According to QSGW, F6 Mg1 Pb1 in R-3, #148 has a computed electronic band gap of 6.87 eV.
At the HSE06 level, C6 Ge1 Si5 in C222, #21 (lattice parameters set to SnSi5C6 values) shows a computed electronic band gap of 2.34 eV.
At the DD-r2SCANH level, F in C2/m shows a computed electronic band gap of 11.96 eV.
At the LDA level, rocksalt NaBr shows a computed electronic band gap of 4.08 eV. As measured, it has a band gap of 7.1 eV.